DFT (PBEsol) predicts that LaLuNiCu (space group Amm2) has a Poisson's ratio (Hill average) of 0.350, a longitudinal speed of sound in a polycrystal of 3.364 km/s, a transverse speed of sound in a polycrystal of 1.616 km/s and an elastic Debye temperature of 197.2 K.

r²SCAN-L gives TaVMoRu (space group P4mm, No. 99) (ε_biax = +1% in the (100) plane) a volume of 15 Å³ per atom.

DFT (r2SCAN) gives Fe5Ga (space group C2/m) (+0.8% uniaxial strain along [010]) a lattice constant a of 8.554 Å, a lattice constant b of 4.109 Å, a lattice constant c of 5.012 Å, a density of 8.049 g/cm³, a mean distance to the nearest neighbour of 2.461 Å and a shortest distance from Fe to its first shell of neighbours of 2.443 Å.

DD-RSH-CAM predicts that SnPbSi2O8 (space group Cmm2, No. 35) has a calculated band gap of 3.5 eV.

DFT (r2SCAN) gives TaVNi6 (space group Cmmm, No. 65) (+3% [100] uniaxial strain, lateral dimensions fixed) (remark: without LO-TO splitting) a highest zone-center phonon of 274 cm⁻¹.

r²SCAN+D3(BJ) gives cubic NO2 (space group Im-3) (remark: without LO-TO splitting) a highest zone-center phonon of 1799 cm⁻¹. Measurements on it find a highest zone-centre phonon of 1724 cm⁻¹ (Raman).

LAK gives Ba3CaIr2Ag2N2 (space group Fmmm, No. 69) (remark: doubtful: it includes the strain energy of another functional's geometry) an energy of mixing from Ba2IrAgN and Ca2IrAgN in the P4/mmm structure of 49.14 meV/atom.

MACE-MPA-0 (machine-learned potential) predicts that Ti3NbGa2N2 (space group P3m1, No. 156) has a lowest optical phonon at the zone centre (negative if imaginary) of 85.31 cm⁻¹.

PBEsol+SOC gives KCrO2 (space group Cmcm, No. 63) a magnetic moment of 0.0 μB per atom.

CHGNet 0.3.0+D3(BJ) (machine-learned potential) predicts that AlSiCN (space group P3m1, No. 156) (ε_biax = -1.2% in the (0001) plane) has a volume of 10 Å³ per atom.

DFT (LDA) predicts that BiSbS2F2 (space group Pmn21) has a volume of 18 Å³ per atom.

DFT (PBEsol) gives AgNiIn2Bi2 (space group F222) a density of states within about 0.2 eV of the Fermi level of 0.458 states/eV per atom.

AM05 gives MnGa2S2O2 (space group C2) (remark: not the ground state) a largest spin moment on one atom of 3.918 μB.

PET-OMat-S (machine-learned potential) gives Ruddlesden-Popper Sr2TiO4 (space group I4/mmm, No. 139) (shear strain of +2.4% between the [110] and [001] directions) an energy relative to the unstrained cell of 1.821 meV/atom and a shear stress of 1.725 GPa.

M06-2X predicts that LiIO3 (space group P63) (+1.6% biaxial strain in the (0001) plane) has a calculated band gap of 8.5 eV. Experimentally, unstrained LiIO3 (P63) has a band gap of 4.0 eV (298 K).

N12 predicts that RhSn2 (space group Fm-3m, No. 225) (ε_biax = +2% in the (001) plane) has a density of states within about 0.2 eV of the Fermi level of 0.398 states/eV per atom, a mean Fermi velocity of 8.054 10⁵ m/s, an energy relative to the unstrained cell of 7.677 meV/atom and a mean in-plane stress, positive in tension of 3.068 GPa.